With DFT (r2SCAN), we obtain for neutral V_Bi in orthorhombic Na₃Sr₂CaSb₂Bi [Amm2] (36-atom supercell, referenced to the pure elements) a defect formation energy of 3.36 eV. Calculations on the (100) surface plane of layered antiperovskite Na₄OI₂ (thickness t = 11.6 Å) with hybrid DFT (HSE06) yield a surface energy of 0.26 J/m². With DFT-PBEsol, we obtain for neutral Ta_Na (4-fold site) in orthorhombic NaTaO₃ [Cmcm] (calculated in a cell of 40 atoms) (remark: doubtful: the moment doesn't fit the electron count, so bands are partly filled on this k-mesh) a net spin moment of the cell of 1.483 μB and a largest spin moment on one atom of 0.925 μB. With LDA+SOC, we obtain for Re_Ge in chalcopyrite CdGeAs₂ (sublattice concentration 1/8) (remark: doubtful) a net spin moment of the cell of 0.072 μB and a largest spin moment on one atom of 0.010 μB. With DFT-PBEsol, we obtain for the (001) surface plane of tetragonal NpS₂ [P4/nmm] (thickness t = 14.9 Å) a surface energy of 0.61 J/m². Calculations on neutral V_S (site 1 of 2) in trigonal Sn₂SSe₃ [P3m1] (36-atom supercell, referenced to the pure elements) with r2SCAN+D3(BJ)-ATM yield a defect formation energy of 1.59 eV. With PET-MAD-S 1.6 (machine-learned potential), we obtain for monoclinic AgCuIn₂TeS₃ [Cm] a shear modulus (Hill average) of 17.19 GPa, a Young's modulus (Hill average) of 46.77 GPa, a highest zone-centre vibration of the computed cell of 306.9 cm⁻¹, an energy of mixing from AgCuIn2S4 and AgCuIn2Te4 in the I-42m structure of 18.62 meV/atom, a Poisson's ratio (Hill average) of 0.360 and a longitudinal speed of sound in a polycrystal of 3.874 km/s. Calculations on Ge_B (site 1 of 2) in triclinic InAl₃B₂As₆ [P1] (sublattice concentration 1/4) with r2SCAN+D3(BJ)-ATM yield a substitution energy of -1.03 eV. Calculations on cubic Ti₃Mo₅ [Im-3m] with hybrid DFT (HSE06) yield a density of states within about 0.4 eV of the Fermi level of 1.054 states/eV per atom. With PET-MAD-S 1.6 (machine-learned potential), we obtain for tetragonal VTe₄ [P4/mcc] a volume of 29.1 Å³ per atom. With DFT (r2SCAN), we obtain for a neutral Cu interstitial in K2WCl4Br2 [I4/m] (36-atom cell) (remark: doubtful: two programs disagree under PBEsol) a density of states within about 0.4 eV of the Fermi level of 0.239 states/eV per atom and a largest spin moment on one atom of 1.591 μB. Calculations on the (100) surface plane of tetragonal K₃OBr [P4/mbm] (thickness t = 18.2 Å) with r2SCAN+D3(BJ)-ATM yield a surface energy of 0.37 J/m². With DFT (r2SCAN), we obtain for Ag_Au (6-fold site) in orthorhombic Au₇CuIn₂Sb₂ [Fmmm] (sublattice concentration 1/14) a density of states within about 0.4 eV of the Fermi level of 0.380 states/eV per atom. With r2SCAN+D3(BJ), we obtain for the (11-20) surface plane of trigonal MgCd₂ZnSe₄ [P3m1] (thickness t = 8.4 Å) (remark: doubtful: it includes the strain energy of another functional's geometry) a surface energy of 0.46 J/m². With N12, we obtain for monoclinic Sr₆AsP₃ [Cm] (remark: doubtful: it includes the strain energy of another functional's geometry) an energy of formation of -0.82 eV per atom. With BEEF-vdW, we obtain for Mo_Sc (11-fold site) in monoclinic Sc₄TeSe [P2₁/m] (sublattice concentration 1/16) a density of states within about 0.4 eV of the Fermi level of 0.918 states/eV per atom. Calculations on orthorhombic Zn₃V₂O₈ [Cmce] with mTASK yield a computed widest gap near the Fermi level of 3.739 eV and a computed gap between filled and empty levels of 3.739 eV. In the lab, it shows a band gap of 2.96 eV (powder, UV-vis absorption edge with integrating sphere). Calculations on tetragonal Ta₂WAl [P4/mmm] with r2SCAN+SOC yield a density of states within about 0.4 eV of the Fermi level of 0.506 states/eV per atom. Calculations on monoclinic Pt₅Pd [P2/m] with hybrid DFT (HSE06) yield a density of states within about 0.4 eV of the Fermi level of 0.901 states/eV per atom. With r2SCAN+D3(BJ)-ATM, we obtain for a neutral Hf interstitial in Hf2Sn2S5Se3 [P3m1] (48-atom cell) (remark: doubtful) a net spin moment of the cell of 0.444 μB and a largest spin moment on one atom of 0.039 μB. Calculations on B_Si (site 2 of 2) in tetragonal SnSiGe₂ [P-4m2] (sublattice concentration 1/6) with DFT (LDA) yield a substitution energy of 1.10 eV. With DFT (r2SCAN), we obtain for the (311) surface plane of fluorite CaF₂ (thickness t = 8.2 Å) an electron affinity of 1.05 eV. Calculations on As substituting for P in H2MnPCO6 [C2/m] (1 in 4) with r2SCAN+rVV10 yield a net spin moment of the cell of 20 μB and a largest spin moment on one atom of 4.421 μB. With DFT (r2SCAN), we obtain for Ge_Si in trigonal Ti₄Si₂CN [P-3m1] (sublattice concentration 1/8) a density of states within about 0.4 eV of the Fermi level of 0.402 states/eV per atom. Calculations on FeAl3 [P42/mnm] with DFT (r2SCAN) yield a lattice constant a of 6.235 Å, a lattice constant c of 6.255 Å, a density of 3.736 g/cm³, a mean distance to the nearest neighbour of 2.348 Å and a shortest distance between two atoms of 2.344 Å. When FeAl3 (C2/m) is measured, the density is 3.89 g/cm³. With DFT (LDA), we obtain for neutral Oᵢ in monoclinic Cs₃IrF₆ [C2/m] (calculated in a cell of 30 atoms) a net spin moment of the cell of 1.988 μB. Calculations on Ge substituting for P in LiMnPO5 [P-1] (1 in 4) with optPBE-vdW (remark: doubtful: it includes the strain energy of another functional's geometry) yield a substitution energy of 3.89 eV. Calculations on MoTe2 [P-6m2] with OFR2 yield a hole mass (harmonic mean over directions) of 1.953 m_e. With PET-OMAD-S (machine-learned potential), we obtain for the (11-20) surface plane of rhombohedral MgSc₄PdCu₂ [R-3m] (thickness t = 9.3 Å) a surface energy of 1.14 J/m². Calculations on neutral Cu_Ni in tetragonal YNiCuSi₂ [I-4m2] (25-atom supercell, referenced to the pure elements) with DFT (LDA) (remark: doubtful: it includes the strain energy of another functional's geometry) yield a defect formation energy of 0.54 eV. Calculations on a (100) film of Sc2Se (about 7 Å thick, with Ag for the outermost Sc) with HSEsol (remark: doubtful: this k-mesh is coarse for a metal) yield a work function of 4.02 eV. Calculations on the (110) surface of SrO2 [Immm] (9.1 Å film) with MACE-MPA-0 (machine-learned potential) yield a surface energy of 0.44 J/m².